1. Sc5Co4Pd (P4/mmm), (110) surface, 6.5 Å film: DFT-PBEsol E_vac − E_F 3.98 eV
2. trigonal W2C (P-31m): HSEsol DOS within ~0.2 eV of E_F 0.454 states/eV per atom
3. orthorhombic Sc3Zr5Si (Fmm2): MACE-MPA-0 (machine-learned potential) enthalpy of formation -0.13 eV atom⁻¹
4. YCu2Ga2 (P4/nmm), (100) surface, 6.1 Å film: DFT (LDA) γ_surf 1.64 J/m2
5. orthorhombic Sb2Te3 (Fdd2), cadmium at the antimony position (CdSb), 1 in 12: DFT-PBEsol (remark: doubtful) ΔE_sub -0.17 eV
6. monoclinic Au3K2CsC6 (C2/m): hybrid DFT (HSE06) computed bandgap energy 3.05 eV
7. orthorhombic Ga4Cu3InO8 (Pmm2), zinc at the gallium position (ZnGa) (site 1 of 2), 1 in 8: vdW-DF2 ΔE_sub 0.93 eV
8. tetragonal WTiN (I41md), phosphorus at the nitrogen position (PN), 1 in 10: PET-MAD-S 1.6 (machine-learned potential) ΔE_sub 3.74 eV
9. hexagonal Hf4SbAs2P (P-6m2), bismuth at the antimony position (BiSb), 1 in 4: r²SCAN+SOC (remark: doubtful: it includes the strain energy of another functional's geometry) ΔE_sub 0.87 eV
10. tetragonal K4OBr2 (I4/mmm): DFT-PBEsol atomic volume 30.7 Å³/atom [expt.: volume = 31.25 Å³/atom (diffraction)]
11. hexagonal Al3CoSc2 (P63/mmc): DFT (r2SCAN) atomic volume 16.5 Å³/atom
12. tetragonal Al2Zn2Ca(1 0 0) surface (I4/mmm), 8.2 Å film: hybrid DFT (HSE06) computed bandgap energy 0.00 eV
13. orthorhombic Al2NiTb (Cmcm): DFT (r2SCAN) enthalpy of formation -0.69 eV atom⁻¹
14. BaMgAg2In2 (P-3m1): MS-PBEl (remark: doubtful: it includes the strain energy of another functional's geometry) enthalpy of formation -0.35 eV atom⁻¹
15. monoclinic CoCaTeO5(0 1 0) surface (C2/c), 9.2 Å film: DFT-PBEsol γ_surf 1.45 J/m2
16. orthorhombic Si3C(0 0 1) surface (Cmcm), 6.6 Å film: hybrid DFT (HSE06) (remark: doubtful: it includes the strain energy of another functional's geometry) γ_surf 1.82 J/m2